TiCd (P4/nmm): calculated and measured properties

Lattice constant c: calculated: DFT-PBEsol 8.875 Å; DFT-PBE 9.084 Å; DFT-r2SCAN 8.972 Å | expt.: 8.954 Å (B11)
Volume: calculated: MACE-MPA-0 (machine-learned potential) 19.25 Å³/atom; PET-OMAD-S (machine-learned potential) 18.17 Å³/atom; PET-OMat-S (machine-learned potential) 19.35 Å³/atom; DFT-r2SCAN 18.81 Å³/atom; rev-vdW-DF2 18.64 Å³/atom; DFT-PBE 19.17 Å³/atom; DFT-PBEsol 18.18 Å³/atom; LAK 20.07 Å³/atom; PET-MAD-S 1.6 (machine-learned potential) 18.85 Å³/atom; WC 18.05 Å³/atom; vdW-DF-C09 18.15 Å³/atom | expt.: 18.88 Å³/atom (diffraction)
Lattice constant a: calculated: DFT-r2SCAN 2.892 Å; DFT-PBE 2.906 Å; DFT-PBEsol 2.864 Å | expt.: 2.904 Å (X-ray powder photographs)